Computed values

Formula & Symmetry & System & Functional & Remark & Result & expt. \\
\hline
alpha-cristobalite GaPO$_{4}$ & - & neutral Ga vacancy defect, Ga-rich conditions & r²SCAN & - & E$_{form}$ 10.53 eV & - \\
wurtz-stannite Cu$_{2}$MgSiS$_{4}$ & - & - & a search for surface states (r2SCAN) & - & calculated band gap narrowing due to unoccupied surface states 0.00 eV; calculated energy by which filled surface states extend into the bandgap 0.00 eV; calculated energy range of the band gap covered by surface states 0.00 eV & - \\
CaZn$_{16}$Be$_{15}$Se$_{32}$ & #82 & - & B3LYP & - & magnetic moment per atom 0.00 μB/atom & - \\
Ho$_{2}$Sn$_{2}$O$_{7}$ & #227 & - & r²SCAN & - & formation energy per atom -2.87 eV/atom & - \\
CaCuIn$_{2}$ & #63 & - & r²SCAN & - & volume 22.1 Å³ per atom & volume = 22.09 Å³/atom (diffraction) \\
corundum-type Ga$_{2}$O$_{3}$ & - & (0001)-oriented surface & the study of adsorption in HSE06 (starting from r2SCAN's structures) & - & E$_{ad}$ of H using HSE06 0.47 eV & - \\
YW$_{15}$Rh$_{48}$ & #42 & - & r²SCAN & - & volume 14.2 Å³ per atom & - \\
B2 IrAl & #221 & (221)-oriented surface & r2SCAN+rVV10 & - & surface energy per unit area 2.74 J/m^2 & - \\
ZrTiAl & #194 & - & r2SCAN+rVV10 & - & magnetic moment per atom 0.00 μB/atom & - \\
α-Ge$_{3}$N$_{4}$ & - & Fe on the Ge site & the study of a defect in HSE06 (in r2SCAN's lattice) & - & HSE06 donor ionization energy 3.69 eV; E$_{A}$ − E$_{VBM}$ of the defect (HSE06) 0.96 eV; deepest defect transition level measured from the nearer of the VBM and CBM (HSE06) 0.96 eV & - \\
Sc$_{5}$AsSe$_{4}$ & #87 & - & r²SCAN & - & bulk modulus B$_{0}$ 87 GPa & - \\
Y$_{5}$Ge$_{3}$ & #193 & (0001)-oriented surface & the study of a molecule's splitting in DFT (r2SCAN, on a path from the gas that only a learned potential relaxed) & on (0001) & r2SCAN E$_{act}$ for surface dissociation of H$_{2}$ (gas-phase initial state) 0 eV & - \\